## Sn8S4SeTe3 (C2/m), -1% uniaxial strain along [001]
MACE-MPA-0 (machine-learned potential) results
V/N: 28.2 A^3/atom

## IrCo3 (Pm-3m)
r2SCAN+rVV10 results
calculated electronic band gap: 0.00 eV

## Sc2GaSb (Cmcm)
DFT-r2SCAN results
Debye characteristic temperature from elastic data: 339.8 K

## β-SnSe (Cmcm), -3% (001) biaxial strain
DFT-r2SCAN results
remark: doubtful: the gap is so narrow that the bands may be inverted
average electron effective mass: 0.17 m₀

## C18H10Cl2O2S2 (P-1)
HISS results
calculated electronic band gap: 2.27 eV
expt.: optical gap 2.08 eV (295 K, optical spectroscopy)

## Ba2PbUO6 (Fm-3m)
M08-HX results
calculated electronic band gap: 5.56 eV

## BiTiF6 (R-3)
SCAN+rVV10 results
N(E) within ~0.2 eV of E_F: 0.643 states/eV per atom
spin polarization P close to the Fermi level: 100 %
maximum spin magnetic moment on a single atom: 0.894 μB

## ScZn3AlO6 (R3m), at 4.5 GPa
DFT-r2SCAN results
V/N: 11.0 A^3/atom